Calculated properties

## L21 Ni$_{2}$NbAl
vdW-DF3-opt2 results
unit-cell parameter a: 5.957 Å
lab value: a = 5.97 Å

## monoclinic Tl$_{2}$TeI$_{6}$ [P2$_{1}$/c, no. 14]
PBE+D3 results
unit-cell parameter a: 7.736 Å
lattice constant b: 8.213 Å
lattice constant c: 13.593 Å
crystallographic angle β: 123.98 deg
lab value: a = 7.765, b = 8.174, c = 13.756 Å (X-ray powder diffraction, on the paper's own axes)

## hexagonal Zr$_{5}$Ge$_{3}$ [P6$_{3}$/mcm, no. 193]
r2SCAN meta-GGA results
unit-cell parameter a: 8.086 Å
lattice constant c: 5.614 Å
lab value: a = 7.99 Å

## γ-InSe [R3m, no. 160]
BEEF-vdW results
unit-cell parameter a: 4.128 Å
lattice constant c: 26.924 Å
lab value: a = 4.02, c = 25.05 Å (rhombohedral)

## pyrochlore KOs$_{2}$O$_{6}$
DFT (PBEsol) results
unit-cell parameter a: 10.092 Å
lab value: a = 10.099 Å (β-pyrochlore)

## PdCrO$_{2}$ delafossite
revPBE+D3 results
unit-cell parameter a: 2.884 Å
lattice constant c: 18.349 Å
lab value: a = 2.923, c = 18.093 Å (delafossite, 300 K, hexagonal setting, synchrotron X-ray powder diffraction)

## olivine Co$_{2}$SiO$_{4}$
LAK results
unit-cell parameter a: 10.359 Å
lattice constant b: 6.051 Å
lattice constant c: 4.802 Å
lab value: a = 10.286, b = 5.987, c = 4.779 Å (2 K, diffraction, on the paper's own axes)

## C15 ZrZn$_{2}$ [Fd-3m, no. 227]
PBE0 results
unit-cell parameter a: 7.394 Å
lab value: a = 7.39 Å (cubic)

## cubic GaV$_{4}$S$_{8}$ [F-43m, no. 216]
revPBE+D3 results
unit-cell parameter a: 9.460 Å
lab value: a = 9.665 Å (295 K, synchrotron powder X-ray diffraction)

## Y5Sn3 [P63/mcm]
r2SCAN meta-GGA results
unit-cell parameter a: 8.960 Å
lattice constant c: 6.599 Å
lab value: a = 8.902, c = 6.536 Å (hexagonal, hP16)

## cubic GdB$_{6}$ [Pm-3m, no. 221]
r2SCAN+D3 results
unit-cell parameter a: 4.084 Å
lab value: a = 4.108 Å (cubic, CsCl type)

## tetragonal WOCl$_{4}$ [I4, no. 79]
r2SCAN meta-GGA results
unit-cell parameter a: 8.777 Å
lattice constant c: 3.931 Å
lab value: a = 8.48, c = 3.99 Å

## defect chalcopyrite HgIn2Te4 [I-4]
HSEsol results
unit-cell parameter a: 6.244 Å
lattice constant c: 12.360 Å
lab value: a = 6.186, c = 12.37 Å (defect chalcopyrite, 298 K, structure assignment marked uncertain)

## orthorhombic ZnSeO$_{3}$ [Pbca, no. 61]
B3LYP results
unit-cell parameter a: 6.562 Å
lattice constant b: 11.866 Å
lattice constant c: 7.604 Å
lab value: a = 6.225, b = 11.976, c = 7.188 Å (diffraction, on the paper's own axes)

## C11b Hf$_{2}$Cu
LAK results
unit-cell parameter a: 3.206 Å
lattice constant c: 11.353 Å
lab value: a = 3.17, c = 11.133 Å (MoSi2 type)

## monoclinic ordered Ba$_{0.6}$Sr$_{0.4}$TiO$_{3}$ [C2/m, no. 12]
optB86b-vdW results
unit-cell parameter a: 16.791 Å
lattice constant b: 5.602 Å
lattice constant c: 6.861 Å
crystallographic angle β: 105.80 deg

## SrSeO4 [P21/c]
RPBE results
unit-cell parameter a: 7.070 Å
lattice constant b: 7.627 Å
lattice constant c: 8.923 Å
crystallographic angle β: 126.08 deg
lab value: b = 7.34 Å (single crystal, single-crystal X-ray diffraction, on the paper's own axes)

## PbFCl-type SrClF
optB86b-vdW results
unit-cell parameter a: 4.110 Å
lattice constant c: 6.960 Å
lab value: a = 4.126, c = 6.958 Å (diffraction)

## monoclinic Tl$_{2}$Te$_{3}$ [Cc, no. 9]
r2SCAN+D4 results
unit-cell parameter a: 12.134 Å
lattice constant b: 6.793 Å
lattice constant c: 10.377 Å
crystallographic angle β: 122.25 deg

## brannerite-type MgV$_{2}$O$_{6}$ [C2/m, no. 12]
SCAN results
unit-cell parameter a: 9.272 Å
lattice constant b: 3.442 Å
lattice constant c: 6.717 Å
crystallographic angle β: 112.28 deg
lab value: a = 9.279, b = 3.502, c = 6.731 Å (powder, X-ray diffraction, on the paper's own axes)

## orthorhombic Mg$_{2}$Cu [Fddd, no. 70]
HSE06 hybrid DFT results
unit-cell parameter a: 5.282 Å
lattice constant b: 9.071 Å
lattice constant c: 18.289 Å
lab value: a = 9.07 Å (oF48, on the paper's own axes)

## orthorhombic ZnGeN2 [Pna21]
r2SCAN-L results
unit-cell parameter a: 5.464 Å
lattice constant b: 6.448 Å
lattice constant c: 5.210 Å
lab value: a = 6.45, b = 5.462, c = 5.193 Å (ordered orthorhombic, wurtzite-derived, powder X-ray diffraction, on the paper's own axes)

## chalcopyrite CuGaTe2 [I-42d]
revPBE results
unit-cell parameter a: 6.151 Å
lattice constant c: 12.278 Å
lab value: a = 6.013, c = 11.92 Å (chalcopyrite)

## tetragonal Re$_{2}$Al [I4/mmm, no. 139]
rVV10 results
unit-cell parameter a: 3.022 Å
lattice constant c: 9.689 Å
lab value: a = 2.98, c = 9.58 Å (powder)